{"compound": "Hg2SnGeP4", "space_group": "I-4", "method": "SevenNet-0 (machine-learned potential)", "VRH shear modulus G [GPa]": 19.26, "VRH-averaged elastic modulus E [GPa]": 52.33, "elastic constant C11 [GPa]": 84.74, "elastic constant C12 [GPa]": 50.30, "elastic constant C13 [GPa]": 51.19, "elastic constant C33 [GPa]": 79.56}
{"compound": "CsSe", "space_group": "P-6m2", "method": "r2SCAN meta-GGA", "frequency of the lowest Γ-point optical mode (negative values denote imaginary frequencies) [cm⁻¹]": 49.33}
{"compound": "Na2LiAg3C6", "space_group": "R32", "method": "r2SCAN meta-GGA", "static dielectric constant κ": 5.0}
{"compound": "ordered Ga0.4Al0.6N", "space_group": "I4/mmm", "method": "PBE0", "calculated minimum direct band gap [eV]": 5.028, "lab value": "Ga0.4Al0.6N (alloy, P63mc): band gap 5.0 eV (film, 10 K, band-edge photoluminescence peak)"}
{"compound": "Ba4PtPd", "space_group": "C2/m", "method": "DFT (PBEsol)", "near-Fermi-level density of states (DOS, window half-width ≈ 0.2 eV) [states/eV per atom]": 0.458}
{"compound": "Mg4BiSbN6", "space_group": "Cm", "method": "HSE06 hybrid DFT", "calculated minimum direct band gap [eV]": 2.033}
{"compound": "RbCuC2", "space_group": "P42/mmc", "method": "PET-OMat-S (machine-learned potential)", "volume [Å³/atom]": 25.7, "lab value": "volume 25.13 Å³/atom (diffraction)"}
{"compound": "K2NaLiTeSe", "space_group": "I212121", "method": "HSE06 hybrid DFT", "enthalpy of formation [eV atom⁻¹]": -1.18}
{"compound": "ordered Hf0.5Ti0.5Ir", "space_group": "Imma", "method": "HSE06 hybrid DFT", "polycrystalline longitudinal elastic wave velocity v_l [km/s]": 4.601, "polycrystalline transverse sound velocity [km/s]": 2.262, "Debye temperature derived from elastic moduli [K]": 299.7}
{"compound": "MgAgAl", "space_group": "Cmcm", "method": "DFT (PBEsol)", "frequency of the lowest Γ-point optical mode (negative values denote imaginary frequencies) [cm⁻¹]": 47.99, "electron-phonon coupling constant λ": 0.418, "mean free path of electrons at room temperature [nm]": 12.02}
{"compound": "AlInSi2S6", "space_group": "Cm", "system": "+2.4% uniaxial strain along [100]", "method": "rVV10", "remark": "without LO-TO splitting", "highest-frequency Γ mode without LO–TO splitting [cm⁻¹]": 550}
{"compound": "Ti2PdNi3Al2", "space_group": "P-4m2", "method": "AM05", "enthalpy of formation [eV atom⁻¹]": -0.65}
{"compound": "Ba2HgTe2F2", "space_group": "P-4m2", "method": "PBEsol+D3", "remark": "without LO-TO splitting", "highest-frequency Γ mode without LO–TO splitting [cm⁻¹]": 256}
{"compound": "InAl3N3As", "space_group": "P3m1", "method": "DFT-LDA", "near-Fermi-level density of states (DOS, window half-width ≈ 0.2 eV) [states/eV per atom]": 0.114}
{"compound": "La2AgPt5Al4", "space_group": "Cmmm", "method": "DFT (PBEsol)", "VRH shear modulus G [GPa]": 73.40, "VRH-averaged elastic modulus E [GPa]": 188.8, "highest Γ-point phonon frequency of the simulation cell [cm⁻¹]": 394.5, "ΔH_mix relative to LaAg3Al2 (P6/mmm) and LaPt3Al2 (P6/mmm) [meV atom⁻¹]": 11.01, "Voigt-Reuss-Hill Poisson ratio ν_VRH": 0.286, "polycrystalline longitudinal elastic wave velocity v_l [km/s]": 4.676}
{"compound": "HfTa5C6", "space_group": "P-3m1", "method": "PET-OMat-S (machine-learned potential)", "VRH shear modulus G [GPa]": 183.6, "VRH-averaged elastic modulus E [GPa]": 457.0, "elastic constant C11 [GPa]": 531.2, "elastic constant C12 [GPa]": 165.0, "elastic constant C13 [GPa]": 198.8, "elastic constant C33 [GPa]": 495.8}
{"compound": "Ti3Mo2WGe2Si", "space_group": "Amm2", "method": "DFT-LDA", "near-Fermi-level density of states (DOS, window half-width ≈ 0.4 eV) [states/eV per atom]": 0.764, "ΔH_mix relative to Ti3Mo3Ge2Si (P-62m) and Ti3W3Ge2Si (P-62m) [meV atom⁻¹]": -1.164}
{"compound": "CdAl4P4Te", "space_group": "R3m", "system": "+1% axial strain in the [11-20] direction", "method": "HISS", "calculated minimum direct band gap [eV]": 1.982, "E_strained − E_unstrained [meV atom⁻¹]": 0.822, "σ (uniaxial, tension positive) [GPa]": 1.162}
{"compound": "TiCoSb", "space_group": "P4/nmm", "method": "HISS+SOC", "remark": "without LO-TO splitting", "highest-frequency Γ mode without LO–TO splitting [cm⁻¹]": 288, "lab value": "TiCoSb (half-Heusler, F-43m): highest zone-centre phonon 264 cm⁻¹ (300 K, Raman spectroscopy)"}
{"compound": "HfZrNbTe6", "space_group": "P3m1", "system": "+1.6% biaxial strain parallel to (0001), zero out-of-plane strain", "method": "r2SCAN+rVV10", "near-Fermi-level density of states (DOS, window half-width ≈ 0.2 eV) [states/eV per atom]": 0.425, "E_strained − E_unstrained [meV atom⁻¹]": 4.991, "average in-plane stress (tensile positive) [GPa]": 1.622}
{"compound": "SrPdCuZn", "space_group": "R3m", "method": "PET-OMAD-S (machine-learned potential)", "elastic constant C44 [GPa]": 12.70, "Voigt-Reuss-Hill Poisson ratio ν_VRH": 0.308, "polycrystalline longitudinal elastic wave velocity v_l [km/s]": 3.644, "polycrystalline transverse sound velocity [km/s]": 1.919, "Debye temperature derived from elastic moduli [K]": 232.0}
{"compound": "AgSnP", "space_group": "R3m", "method": "r2SCAN meta-GGA", "remark": "without LO-TO splitting", "highest-frequency Γ mode without LO–TO splitting [cm⁻¹]": 383}
{"compound": "Rh", "space_group": "P63/mmc", "system": "+2% biaxial strain parallel to (0001), zero out-of-plane strain", "method": "DFT (PBEsol)", "ρ_ab (phonon-limited, 300 K) [μΩ·cm]": 9.386, "c-axis ρ_e-ph at room temperature [μΩ·cm]": 8.633, "electron-phonon coupling constant λ": 0.459, "mean free path of electrons at room temperature [nm]": 5.049, "lab value": "unstrained Rh (Fm-3m): resistivity 4.3 μΩ cm (polycrystal, 273 K, handbook value), electron–phonon coupling constant 0.27 (empirical, from tunnelling, Tc and specific heat); unstrained Rh (phase not stated): resistivity 4.3 μΩ cm (around room temperature)"}
{"compound": "ScZr3Ga2", "space_group": "P-4m2", "method": "DFT (PBEsol)", "bulk resistivity × MFP, c direction [10⁻¹⁶ Ω m²]": 23.85}
{"compound": "SnInSeS", "space_group": "R3m", "method": "r2SCAN meta-GGA", "volume [Å³/atom]": 25.1}
{"compound": "TaWMoRu", "space_group": "F-43m", "method": "PET-OMAD-S (machine-learned potential)", "polycrystalline longitudinal elastic wave velocity v_l [km/s]": 5.160, "polycrystalline transverse sound velocity [km/s]": 2.585, "Debye temperature derived from elastic moduli [K]": 346.7}
{"compound": "Be3N2", "space_group": "P63/mmc", "system": "+1.2% (0001) biaxial strain", "method": "PET-OMAD-S (machine-learned potential)", "E_strained − E_unstrained [meV atom⁻¹]": 3.455, "average in-plane stress (tensile positive) [GPa]": 6.664}
{"compound": "ScAg4Al", "space_group": "F-43m", "method": "r2SCAN meta-GGA", "enthalpy of formation [eV atom⁻¹]": -0.05}
{"compound": "ZrNbMoP3", "space_group": "R3", "method": "PET-MAD-S 1.6 (machine-learned potential)", "volume [Å³/atom]": 16.1}
{"compound": "TaAl", "space_group": "P213", "system": "lattice parameters set to TaSi values", "method": "DFT (PBEsol)", "near-Fermi-level density of states (DOS, window half-width ≈ 0.2 eV) [states/eV per atom]": 0.747}
{"compound": "K5H4F", "space_group": "R-3m", "method": "HSE06 hybrid DFT", "calculated minimum direct band gap [eV]": 4.746}
{"compound": "Ba2ZrPbO6", "space_group": "Fm-3m", "system": "-1% axial strain in the [111] direction", "method": "MS0", "volume [Å³/atom]": 15.3}